First-principles data

r2SCAN meta-GGA run on MgZrIrCo [F-43m, #216] finished: cell volume per atom = 15.5 A^3/atom
GGA-PBEsol run on SrAl2S4 [I422, #97], -0.8% isotropic strain within the (110) plane finished: cell volume per atom = 22.5 A^3/atom
rMS-RPBEl run on LaPtSn [P-6m2, #187], -2.4% isotropic strain within the (11-20) plane finished: cell volume per atom = 24.2 A^3/atom [lab value: unstrained LaPtSn (Pnma): volume 23.63 Å³/atom (diffraction)]
GGA-PBEsol run on GaAl3Sb4 [Pmm2, #25] finished: cell volume per atom = 29.0 A^3/atom
rVV10 run on Ta2MoSe4Te2 [P3m1, #156], -2.4% uniaxial deformation along [11-20] finished: cell volume per atom = 24.4 A^3/atom
r2SCAN meta-GGA run on Zr4AgSnC2 [P-6m2] finished: cell volume per atom = 17.8 A^3/atom
r2SCAN meta-GGA run on α-Sn [Fd-3m, #227] finished: cell volume per atom = 35.4 A^3/atom [lab value: volume 34.19 Å³/atom (diffraction)]
GGA-PBEsol run on MgIn2SnAs4 [I-42m, #121] finished: cell volume per atom = 27.8 A^3/atom
GGA-PBEsol run on Mg3Zn3Se5Te [P3m1, #156] finished: cell volume per atom = 25.2 A^3/atom
GGA-PBEsol run on CaHf2Ir2 [Fmmm, #69] finished: cell volume per atom = 21.5 A^3/atom
r²SCAN+rVV10 run on Sc2Te [P6_3/mmc, #194] finished: cell volume per atom = 26.2 A^3/atom
MACE-MPA-0 (machine-learned potential) run on L10 FePt [P4/mmm, #123], at 12 GPa finished: cell volume per atom = 13.3 A^3/atom [lab value: FePt (P4/mmm) at ambient pressure: volume 13.80 Å³/atom (diffraction)]